Within r2SCAN+D3(BJ), SnGeSSe3 (P3m1) is found to have a hole effective mass mh* harmonically averaged over directions of 0.457 mₑ. WSSe (P-6m2) was studied in LDA, where its computed lowest direct band-gap energy E_dir equals 1.067 eV. As measured, WSSe (alloy, P63/mmc) has an optical gap of 1.77 eV (1 layer, micro-photoluminescence peak). Ti3NiSi4 (Pm) (+2.25% biaxial (001) strain at constant perpendicular cell length) was studied in PET-MAD-S 1.6 (machine-learned potential), where its strain energy Es equals 14.93 meV per atom and its avg. in-plane stress (+ = tension) equals 7.091 GPa. TiHfO4 (F-43m) (on the lattice of GeHfO4) was studied in HSE03, where its computed bandgap energy equals 5.90 eV. When TiHfO4 (orthorhombic, Pbcn) is measured, the optical gap is 3.42 eV (film, annealed, indirect allowed transition, XPS Hf:Ti 0.38:0.62, optical absorption). Within PET-OMat-S (machine-learned potential), MnFe2Al (I4/mmm) (biaxially strained by +2% in the (100) plane) is found to have a volume of 11.8 Å3/atom. Within WC, MnCo3 (P2/m) is found to have a magnetic moment per atom of 2.05 Bohr magnetons per atom. As measured, Co0.75Mn0.25 (alloy, Fm-3m) has a saturation moment per atom of 0.5 μB (magnetisation). Bi2TiAlO6 (P4/mmm) was studied in SevenNet-l3i5 (machine-learned potential), where its elastic stiffness constant C44 equals 60.59 GPa, its polycrystalline Poisson's ratio ν (Hill average) equals 0.348, its polycrystalline P-wave velocity equals 5.604 km s⁻¹, its vt (polycrystal) equals 2.705 km s⁻¹ and its θD^el equals 399.5 K. Pb3C2Ge (Cmc21) was studied in PBEsol, where its electronic density of states near the Fermi level (within about 0.4 eV) equals 0.364 states/eV per atom. TlF (Fm-3m) was studied in rVV10, where its volume equals 21.9 Å3/atom. In the lab, TlF (Pma2) shows a volume of 21.63 Å³/atom (diffraction). Within PW91, BaCaHfTiO6 (I-4) (biaxially strained by -4.5% in the (001) plane) (remark: doubtful: it includes the strain energy of another functional's geometry) is found to have a strain energy Es of 100.0 meV per atom. Within PBE, TiNi (P4/nmm) is found to have a volumetric mass density of 6.439 g/cm3, an average distance from each atom to its closest neighbor of 2.507 Å, a cell parameter a of 3.107 Å, a c of 5.693 Å and an average of the 9 shortest interatomic distances from the Ni site of 2.579 Å. Experimentally, TiNi (austenite, Pm-3m) has a density of 6.45 g/cm³. VNbMo2O10 (P4mm) was studied in LAK, where its largest local spin magnetic moment μ_spin equals 0.852 Bohr magnetons. Within r2SCAN, GeNb3C3Sn (Pmm2) (in the GePb3C3Sn lattice) is found to have an electronic density of states near the Fermi level (within about 0.2 eV) of 0.459 states/eV per atom. Al2PAs (P-4m2) was studied in HSE06@PBE, where its computed bandgap energy equals 1.91 eV. 15R-ZnS (biaxially strained by -2% in the (0001) plane) was studied in PBE, where its electron effective mass m* equals 0.17 mₑ. In the lab, unstrained ZnS (phase not stated) shows an electron mass of 0.28 m_e (300 K). InGa2AlP4 (P-4m2) (+4.5% uniaxial strain along [001]) was studied in GW (G₀W₀@PBEsol), where its computed bandgap energy equals 1.85 eV.